compound, space group, system, theory, remark, result, experiment
cubic Mg2Si, -, r2SCAN-optimized structure, hybrid DFT (HSE06), -, computed least direct gap 2.54 eV, smallest direct gap = 2.17 eV
Nb3Se5Cl7, "P2_1/m, #11", -, hybrid DFT (HSE06), it relaxed far from the starting structure, computed least direct gap 2.26 eV, "band gap = 1.49 eV (monoclinic, 300 K)"
Cs2CuCl4, "Pnma, #62", -, BEEF-vdW, -, spin moment of Cu 0.51 μB, -
AlB2-type TiB2, "P6/mmm, #191", -, r²SCAN0, -, volume 8.4 Å³ per atom, volume = 8.55 Å³/atom (diffraction)
K2Au2SnS4, P-1, -, DFT (r2SCAN), -, lattice constant b 8.258 Å; lattice constant c 9.183 Å; cell angle α 72.21 degrees; cell angle β 82.59 degrees, -
alpha-Sn, "Fd-3m, #227", -, vdW-DF2, -, isotropic shear modulus 15.3 GPa; isotropic Young's modulus 38.6 GPa; isotropic Poisson's ratio 0.259; elastic constant C11 41.2 GPa; elastic constant C12 19.5 GPa; elastic constant C13 19.5 GPa, "C11 = 69 GPa (gray tin, 300 K), C12 = 29.3 GPa (semiconducting form); Sn (tetragonal, I41/amd): shear modulus = 20.4 GPa (polycrystal), Poisson's ratio = 0.33 (298 K); Sn (β (tetragonal), I41/amd): Young's modulus = 44 GPa"
tetragonal zircon BiVO4, I41/amd, -, "AM05, Reuss's bound, as under hydrostatic pressure", -, bulk modulus 110 GPa, BiVO4 (C2/c): bulk modulus = 150 GPa
alpha-Mg3Sb2, -, geometry optimized at the r²SCAN+rVV10 level, LC-ωPBE, -, computed band gap 4.32 eV, band gap = 0.8 eV